compound, symmetry, system, lab value, functional, result
Nb2GeSi2As, P4mm, spin-orbit: if heavy, -, DFT (r2SCAN), "phonon-limited electrical resistivity at room temperature in the lowest-resistivity direction 18.07 μΩ·cm; ratio of the largest to the smallest principal resistivity 3.52; electrical resistivity due to phonon scattering at 77 K in the Ziman approximation, using r2SCAN with any correction for spin-orbit interaction 2.50 μΩ·cm; temperature coefficient of the phonon-limited resistivity at room temperature (r2SCAN, with any spin-orbit correction) 0.394 % per K; τ_Drude (300 K, r2SCAN, SOC-corrected where applicable) 19.4 fs; plasma frequency (r2SCAN, with any SOC correction) 3.26 eV"
Co8Pt, "P-31m, trigonal", -, -, DFT-PBEsol, phonon-limited electrical resistivity at room temperature in the lowest-resistivity direction 3.08 μΩ·cm; average transport spin polarization P (phonon scattering only) 91 %; absolute value of the average spin polarisation of the phonon-limited current 91 %; max. current spin polarization P_max over all directions (e–ph scattering only) 92 %
MgZr2N3, "I4/mmm, tetragonal", spin-orbit: if heavy, -, DFT (r2SCAN), "phonon-limited electrical resistivity at room temperature in the lowest-resistivity direction 17.04 μΩ·cm; ratio of the largest to the smallest principal resistivity 1.66; electrical resistivity due to phonon scattering at 77 K in the Ziman approximation, using r2SCAN with any correction for spin-orbit interaction 1.44 μΩ·cm; temperature coefficient of the phonon-limited resistivity at room temperature (r2SCAN, with any spin-orbit correction) 0.455 % per K; τ_Drude (300 K, r2SCAN, SOC-corrected where applicable) 8.6 fs; plasma frequency (r2SCAN, with any SOC correction) 5.39 eV"
ordered NiGe0.25Si0.75, "Pm, monoclinic", -, -, DFT-PBEsol, "phonon-limited electrical resistivity at room temperature in the lowest-resistivity direction 9.05 μΩ·cm; ratio of the largest to the smallest principal resistivity 1.09; resistivity due to phonon scattering at 77 K, calculated with Ziman's formula 1.15 μΩ·cm; phonon-limited temperature coefficient of resistivity α (300 K) 0.383 % per K; Drude scattering time τ at room temperature 18.9 fs; ħω_p (PBEsol) 5.26 eV"
Fe2CoRh, "P4/mmm, tetragonal", -, -, DFT-PBEsol, phonon-limited electrical resistivity at room temperature in the lowest-resistivity direction 3.85 μΩ·cm; average transport spin polarization P (phonon scattering only) 93 %; absolute value of the average spin polarisation of the phonon-limited current 93 %; max. current spin polarization P_max over all directions (e–ph scattering only) 94 %
KZr11N12, "P-3m1, trigonal", -, -, DFT-PBEsol, "phonon-limited electrical resistivity at room temperature in the lowest-resistivity direction 21.21 μΩ·cm; ratio of the largest to the smallest principal resistivity 111.76; resistivity due to phonon scattering at 77 K, calculated with Ziman's formula 2.66 μΩ·cm; phonon-limited temperature coefficient of resistivity α (300 K) 0.437 % per K; Drude scattering time τ at room temperature 6.2 fs; ħω_p (PBEsol) 4.98 eV"
Ti6Si2B, "P-62m, hexagonal", -, -, DFT (r2SCAN), "phonon-limited electrical resistivity at room temperature in the lowest-resistivity direction 13.11 μΩ·cm; ratio of the largest to the smallest principal resistivity 4.97; ρ_ph(77 K) from Ziman's formula with r2SCAN 2.31 μΩ·cm; temperature coefficient of resistivity (TCR) due to electron-phonon scattering at room temperature, calculated with r2SCAN 0.414 % per K; Drude momentum relaxation time at room temperature calculated with r²SCAN 19.5 fs; plasma energy ħω_p (r2SCAN) 2.99 eV"
ZrGeSi, "Cmcm, orthorhombic", spin-orbit: if heavy, -, DFT (r2SCAN), "phonon-limited electrical resistivity at room temperature in the lowest-resistivity direction 15.16 μΩ·cm; ratio of the largest to the smallest principal resistivity 3.75; electrical resistivity due to phonon scattering at 77 K in the Ziman approximation, using r2SCAN with any correction for spin-orbit interaction 2.36 μΩ·cm; temperature coefficient of the phonon-limited resistivity at room temperature (r2SCAN, with any spin-orbit correction) 0.386 % per K; τ_Drude (300 K, r2SCAN, SOC-corrected where applicable) 21.5 fs; plasma frequency (r2SCAN, with any SOC correction) 3.30 eV"
CaLa2Si2S2, R-3m, -, -, DFT (r2SCAN), phonon-limited electrical resistivity at room temperature in the lowest-resistivity direction 24.57 μΩ·cm
RuRh3Be16Al4, "P3m1, trigonal", -, -, DFT-PBEsol, "phonon-limited electrical resistivity at room temperature in the lowest-resistivity direction 16.88 μΩ·cm; ratio of the largest to the smallest principal resistivity 2.29; resistivity due to phonon scattering at 77 K, calculated with Ziman's formula 0.99 μΩ·cm; phonon-limited temperature coefficient of resistivity α (300 K) 0.536 % per K; Drude scattering time τ at room temperature 38.2 fs; ħω_p (PBEsol) 2.48 eV"
Ca2N, R-3m, -, plasma energy 2.78 eV (Drude-Lorentz fit to reflectivity), DFT-PBEsol, "phonon-limited electrical resistivity at room temperature in the lowest-resistivity direction 7.61 μΩ·cm; ratio of the largest to the smallest principal resistivity 15.94; resistivity due to phonon scattering at 77 K, calculated with Ziman's formula 1.01 μΩ·cm; phonon-limited temperature coefficient of resistivity α (300 K) 0.409 % per K; Drude scattering time τ at room temperature 61.2 fs; ħω_p (PBEsol) 2.69 eV"
epsilon1-Cu3Ge, Pmmn, -, -, DFT-PBEsol, "phonon-limited electrical resistivity at room temperature in the lowest-resistivity direction 6.06 μΩ·cm; ratio of the largest to the smallest principal resistivity 1.54; resistivity due to phonon scattering at 77 K, calculated with Ziman's formula 1.23 μΩ·cm; phonon-limited temperature coefficient of resistivity α (300 K) 0.357 % per K; Drude scattering time τ at room temperature 13.8 fs; ħω_p (PBEsol) 6.94 eV"
ordered Ba0.5Ca0.5N2, "C2/m, monoclinic", -, -, DFT-PBEsol, "phonon-limited electrical resistivity at room temperature in the lowest-resistivity direction 14.44 μΩ·cm; ratio of the largest to the smallest principal resistivity 2.28; resistivity due to phonon scattering at 77 K, calculated with Ziman's formula 2.87 μΩ·cm; phonon-limited temperature coefficient of resistivity α (300 K) 0.388 % per K; Drude scattering time τ at room temperature 8.8 fs; ħω_p (PBEsol) 4.92 eV"
Pd5InAs, "P4/mmm, tetragonal", -, -, DFT-PBEsol, "phonon-limited electrical resistivity at room temperature in the lowest-resistivity direction 8.42 μΩ·cm; ratio of the largest to the smallest principal resistivity 1.69; resistivity due to phonon scattering at 77 K, calculated with Ziman's formula 2.09 μΩ·cm; phonon-limited temperature coefficient of resistivity α (300 K) 0.353 % per K; Drude scattering time τ at room temperature 40.4 fs; ħω_p (PBEsol) 3.24 eV"
Cr5PoTe4, "I4/m, tetragonal", -, -, DFT-PBEsol, phonon-limited electrical resistivity at room temperature in the lowest-resistivity direction 22.60 μΩ·cm
ScPdZn, Cmcm, -, -, DFT (r2SCAN), "phonon-limited electrical resistivity at room temperature in the lowest-resistivity direction 12.06 μΩ·cm; ratio of the largest to the smallest principal resistivity 1.89; ρ_ph(77 K) from Ziman's formula with r2SCAN 2.91 μΩ·cm; temperature coefficient of resistivity (TCR) due to electron-phonon scattering at room temperature, calculated with r2SCAN 0.358 % per K; Drude momentum relaxation time at room temperature calculated with r²SCAN 11.8 fs; plasma energy ħω_p (r2SCAN) 4.86 eV"
ordered TbNi3In0.5Al4.5, "P6/mmm, hexagonal", -, -, DFT (r2SCAN), "phonon-limited electrical resistivity at room temperature in the lowest-resistivity direction 7.66 μΩ·cm; ratio of the largest to the smallest principal resistivity 3.09; ρ_ph(77 K) from Ziman's formula with r2SCAN 1.76 μΩ·cm; temperature coefficient of resistivity (TCR) due to electron-phonon scattering at room temperature, calculated with r2SCAN 0.383 % per K; Drude momentum relaxation time at room temperature calculated with r²SCAN 19.8 fs; plasma energy ħω_p (r2SCAN) 4.21 eV"
Cs2Cl, "P4/nmm, tetragonal", -, -, DFT (r2SCAN), phonon-limited electrical resistivity at room temperature in the lowest-resistivity direction 13.08 μΩ·cm
AlCr2Te4, "Fd-3m, cubic", -, -, DFT-PBEsol, phonon-limited electrical resistivity at room temperature in the lowest-resistivity direction 66.93 μΩ·cm
Zr5Al3C7, "P3m1, trigonal", -, -, DFT-PBEsol, "phonon-limited electrical resistivity at room temperature in the lowest-resistivity direction 18.58 μΩ·cm; ratio of the largest to the smallest principal resistivity 13.93; resistivity due to phonon scattering at 77 K, calculated with Ziman's formula 1.68 μΩ·cm; phonon-limited temperature coefficient of resistivity α (300 K) 0.491 % per K; Drude scattering time τ at room temperature 23.8 fs; ħω_p (PBEsol) 2.77 eV"
palladium diarsenide, "Pnnm, orthorhombic", -, -, DFT-PBEsol, "phonon-limited electrical resistivity at room temperature in the lowest-resistivity direction 18.16 μΩ·cm; ratio of the largest to the smallest principal resistivity 1.19; resistivity due to phonon scattering at 77 K, calculated with Ziman's formula 2.97 μΩ·cm; phonon-limited temperature coefficient of resistivity α (300 K) 0.365 % per K; Drude scattering time τ at room temperature 19.7 fs; ħω_p (PBEsol) 3.58 eV"
Ni3GaTe2, "P6_3/mmc, hexagonal", -, -, DFT (r2SCAN), phonon-limited electrical resistivity at room temperature in the lowest-resistivity direction 17.78 μΩ·cm
MnAu3, "Pm-3m, cubic", -, -, DFT-PBEsol, phonon-limited electrical resistivity at room temperature in the lowest-resistivity direction 17.08 μΩ·cm; absolute value of the average spin polarisation of the phonon-limited current 0.00 %; max. current spin polarization P_max over all directions (e–ph scattering only) 0.00 %
Ir6Sn5Bi, "P-62m, hexagonal", -, -, DFT (r2SCAN), "phonon-limited electrical resistivity at room temperature in the lowest-resistivity direction 11.23 μΩ·cm; ratio of the largest to the smallest principal resistivity 1.64; ρ_ph(77 K) from Ziman's formula with r2SCAN 2.64 μΩ·cm; temperature coefficient of resistivity (TCR) due to electron-phonon scattering at room temperature, calculated with r2SCAN 0.346 % per K; Drude momentum relaxation time at room temperature calculated with r²SCAN 12.0 fs; plasma energy ħω_p (r2SCAN) 5.62 eV"
CoNiPt, "Ama2, orthorhombic", -, -, DFT-PBEsol, phonon-limited electrical resistivity at room temperature in the lowest-resistivity direction 3.70 μΩ·cm; average transport spin polarization P (phonon scattering only) 88 %; absolute value of the average spin polarisation of the phonon-limited current 88 %; max. current spin polarization P_max over all directions (e–ph scattering only) 95 %
Rb3Zn4As4Br, "P4/mmm, tetragonal", -, -, DFT (r2SCAN), "phonon-limited electrical resistivity at room temperature in the lowest-resistivity direction 22.32 μΩ·cm; ratio of the largest to the smallest principal resistivity 1268.59; ρ_ph(77 K) from Ziman's formula with r2SCAN 6.57 μΩ·cm; temperature coefficient of resistivity (TCR) due to electron-phonon scattering at room temperature, calculated with r2SCAN 0.348 % per K; Drude momentum relaxation time at room temperature calculated with r²SCAN 12.6 fs; plasma energy ħω_p (r2SCAN) 3.40 eV"
zirconium disilicide, "P4_2/nmc, tetragonal", -, -, DFT-PBEsol, "phonon-limited electrical resistivity at room temperature in the lowest-resistivity direction 16.58 μΩ·cm; ratio of the largest to the smallest principal resistivity 5.46; resistivity due to phonon scattering at 77 K, calculated with Ziman's formula 1.88 μΩ·cm; phonon-limited temperature coefficient of resistivity α (300 K) 0.412 % per K; Drude scattering time τ at room temperature 22.8 fs; ħω_p (PBEsol) 3.07 eV"
NiCuAl3Ge, "R3m, rhombohedral", spin-orbit: if heavy, -, DFT (r2SCAN), "phonon-limited electrical resistivity at room temperature in the lowest-resistivity direction 6.77 μΩ·cm; ratio of the largest to the smallest principal resistivity 1.17; electrical resistivity due to phonon scattering at 77 K in the Ziman approximation, using r2SCAN with any correction for spin-orbit interaction 0.82 μΩ·cm; temperature coefficient of the phonon-limited resistivity at room temperature (r2SCAN, with any spin-orbit correction) 0.388 % per K; τ_Drude (300 K, r2SCAN, SOC-corrected where applicable) 13.9 fs; plasma frequency (r2SCAN, with any SOC correction) 7.04 eV"
Ba2C12HF, "P-6m2, hexagonal", spin-orbit: if heavy, -, DFT (r2SCAN), "phonon-limited electrical resistivity at room temperature in the lowest-resistivity direction 6.68 μΩ·cm; ratio of the largest to the smallest principal resistivity 120.25; electrical resistivity due to phonon scattering at 77 K in the Ziman approximation, using r2SCAN with any correction for spin-orbit interaction 1.50 μΩ·cm; temperature coefficient of the phonon-limited resistivity at room temperature (r2SCAN, with any spin-orbit correction) 0.560 % per K; τ_Drude (300 K, r2SCAN, SOC-corrected where applicable) 25.5 fs; plasma frequency (r2SCAN, with any SOC correction) 4.38 eV"
FePd3, "I4/mmm, tetragonal", -, -, DFT-PBEsol, phonon-limited electrical resistivity at room temperature in the lowest-resistivity direction 5.09 μΩ·cm; average transport spin polarization P (phonon scattering only) 77 %; absolute value of the average spin polarisation of the phonon-limited current 77 %; max. current spin polarization P_max over all directions (e–ph scattering only) 80 %
stage-1 LiC6, -, -, "plasma energy 5.5 eV (in the basal plane, optical reflectance)", DFT (r2SCAN), "phonon-limited electrical resistivity at room temperature in the lowest-resistivity direction 2.32 μΩ·cm; ratio of the largest to the smallest principal resistivity 7.68; ρ_ph(77 K) from Ziman's formula with r2SCAN 0.20 μΩ·cm; temperature coefficient of resistivity (TCR) due to electron-phonon scattering at room temperature, calculated with r2SCAN 0.675 % per K; Drude momentum relaxation time at room temperature calculated with r²SCAN 43.0 fs; plasma energy ħω_p (r2SCAN) 5.90 eV"
Li4Cu3Ge2C6, "P321, trigonal", spin-orbit: if heavy, -, DFT (r2SCAN), "phonon-limited electrical resistivity at room temperature in the lowest-resistivity direction 10.76 μΩ·cm; ratio of the largest to the smallest principal resistivity 451.48; electrical resistivity due to phonon scattering at 77 K in the Ziman approximation, using r2SCAN with any correction for spin-orbit interaction 3.34 μΩ·cm; temperature coefficient of the phonon-limited resistivity at room temperature (r2SCAN, with any spin-orbit correction) 0.355 % per K; τ_Drude (300 K, r2SCAN, SOC-corrected where applicable) 22.0 fs; plasma frequency (r2SCAN, with any SOC correction) 3.71 eV"